Calculated properties

With LDA, we obtain for MgAl$_{2}$Si$_{2}$ [P-3m1] a cell volume per atom of 18.5 Å³/atom.
With HSE, we obtain for Zn$_{4}$S$_{2}$SeTe [Amm2] a cell volume per atom of 22.9 Å³/atom.
Calculations on In4As3Sb [R3m] (-0.5% biaxial strain in the (0001) plane) with r2SCAN+SOC yield a cell volume per atom of 29.9 Å³/atom.
Calculations on MgCu$_{2}$SnSSe$_{3}$ [Cm] with GGA-PBEsol yield a cell volume per atom of 22.7 Å³/atom.
Calculations on Ta$_{3}$Cu [Pm-3n] with r²SCAN yield a cell volume per atom of 16.6 Å³/atom.
With PET-OMat-S (machine-learned potential), we obtain for MnRh4 [I4/m] (remark: not the ground state) a cell volume per atom of 13.8 Å³/atom.
With r²SCAN, we obtain for In$_{7}$PAs$_{4}$Sb$_{2}$ [R3m] a cell volume per atom of 30.0 Å³/atom.
Calculations on CuPt-ordered InAlP$_{2}$ [R3m] with PBEsol+D3(BJ) yield a cell volume per atom of 22.6 Å³/atom.
Calculations on 3R-silver aluminate ((10-10)-plane biaxial strain: -1.5%) with r²SCAN yield a cell volume per atom of 10.8 Å³/atom. As measured, unstrained AgAlO2 (P63/mmc) has a volume of 11.09 Å³/atom (diffraction).
With TM, we obtain for Sc4SbS4 [I4/m] a cell volume per atom of 20.9 Å³/atom.
With HSE, we obtain for V5Pb [Cmmm] a cell volume per atom of 14.6 Å³/atom.
Calculations on Ag$_{2}$ZnSiS$_{4}$ [I-42m] with vdW-DF2 yield a cell volume per atom of 23.0 Å³/atom.
With optB86b-vdW, we obtain for Ca$_{3}$MgPAsI$_{2}$ [Pm] a cell volume per atom of 28.8 Å³/atom.
Calculations on HfGaAl [Imma] with PET-OMat-S (machine-learned potential) yield a cell volume per atom of 17.1 Å³/atom.
Calculations on Ag$_{6}$Al [C2/m] with HISS yield a cell volume per atom of 17.3 Å³/atom.
With PET-OMat-S (machine-learned potential), we obtain for TaW2N3 [R32] a cell volume per atom of 10.6 Å³/atom.
Calculations on potassium fluoroselenite (KSeO$_{2}$F) [P2$_{1}$/m] (uniaxial [100] strain of +1.6%) with HSE yield a cell volume per atom of 19.6 Å³/atom.
With GGA-PBEsol, we obtain for AlB2P3 [P3m1] a cell volume per atom of 14.2 Å³/atom.
Calculations on ScZr$_{4}$TiSi$_{4}$ [P4/m] with r²SCAN yield a cell volume per atom of 18.2 Å³/atom.
With GGA-PBEsol, we obtain for CuAu-ordered Ga2AsP [P-4m2] a cell volume per atom of 21.3 Å³/atom.
With WC, we obtain for hafnium germanate (HfGeO$_{4}$) [Cmmm] ((001)-plane biaxial strain: +1%) a cell volume per atom of 11.3 Å³/atom. In experiments on unstrained HfGeO4 (I41/a), the volume is 10.34 Å³/atom (diffraction).
Calculations on CdHg5S2Se4 [P1] (-0.5% biaxial strain in the (001) plane) with GGA-PBEsol yield a cell volume per atom of 27.4 Å³/atom.
With HSE, we obtain for CaLa$_{2}$InN [P4/mmm] a cell volume per atom of 26.1 Å³/atom.
With GFN1-xTB (tight binding), we obtain for Sn$_{2}$Ge$_{7}$Si [Cm] a cell volume per atom of 25.4 Å³/atom.